Simulation summary

## HfPtCuSi2 (I-4m2)
r2SCAN meta-GGA results
density: 10.98 g/cm³
mean distance to the nearest neighbour: 2.443 Å
lattice constant a: 3.816 Å
lattice constant c: 10.25 Å
mean distance from the Pt site to its 8 nearest neighbours: 2.542 Å

## V-Pd-Ag compound VPd2Ag (P4/mmm, tetragonal)
GGA-PBEsol results
density of states within about 0.2 eV of the Fermi level: 0.929 states/eV per atom
mean Fermi velocity: 3.396 10⁵ m/s
shear modulus (Hill average): 67.36 GPa
Young's modulus (Hill average): 179.5 GPa
elastic constant C11: 300.7 GPa
elastic constant C12: 95.58 GPa

## ordered Sr0.5Ca0.5GeSe2 (P2/m, monoclinic), +2.4% (001) biaxial strain, out-of-plane dimension fixed
GGA-PBEsol results
remark: doubtful
mean electronic relative permittivity: 10.39
long-wavelength refractive index (mean over directions): 3.224

## Pd3AgCu2 (P-3m1), +1.2% shear strain between [11-20] and [0001]
EAM (force field) results
lowest optical phonon at the zone centre (negative if imaginary): 41.23 cm⁻¹

## ZnAlAsSe (R3m, rhombohedral), (0001) plane strained biaxially by -1%
GGA-PBEsol results
volume: 22.3 Å³/atom

## RaS2 (radium sulfide) (C2/c, monoclinic)
HSE06 hybrid DFT results
calculated band gap: 2.87 eV

## BaPdO3 (barium palladium oxide) (R-3, rhombohedral)
PET-OMat-S (machine-learned potential) results
volume: 15.9 Å³/atom

## inverse perovskite Sc3InN
PET-MAD-S 1.6 (machine-learned potential) results
volume: 17.7 Å³/atom
experiment: volume 17.60 Å³/atom (diffraction)

## SrCdOTe (P6_3mc, hexagonal), at the lattice parameters of SrZnOTe
r2SCAN meta-GGA results
mean distance to the nearest neighbour: 2.344 Å
mean distance from the Cd site to its first shell of neighbours: 2.092 Å

## Ba-In-Ga compound BaIn2Ga2 (I4/mmm, tetragonal), under 2 GPa
r2SCAN meta-GGA results
density of states within about 0.2 eV of the Fermi level: 0.201 states/eV per atom

## ordered Mo0.75W0.25S3 (P4, tetragonal)
PBEsol+DMFT results
largest lasting moment of a d shell in the paramagnet: 0.054 μB
largest instantaneous moment of a d shell: 1.653 μB

## Ta-V-Ir compound TaVIr2 (I-4m2, tetragonal)
r2SCAN meta-GGA results
volume: 14.8 Å³/atom

## Zr-W-Ta compound Zr2WTa3 (R-3m, rhombohedral)
PET-OMat-S (machine-learned potential) results
volume: 20.0 Å³/atom

## In4BiSb3 (indium bismuth antimonide) (I4mm, tetragonal)
HSE06+D3(BJ) results
density of states within about 0.2 eV of the Fermi level: 0.186 states/eV per atom

## InAl2SbAs2 (Cm, monoclinic)
GGA-PBEsol results
calculated band gap: 0.73 eV

## Cu2CdGeS2Te2 (Fmm2, orthorhombic)
r2SCAN meta-GGA results
density: 5.470 g/cm³
mean distance to the nearest neighbour: 2.416 Å
lattice constant a: 8.240 Å
lattice constant b: 8.285 Å
lattice constant c: 11.23 Å
mean distance from the Cu site to its 4 nearest neighbours: 2.449 Å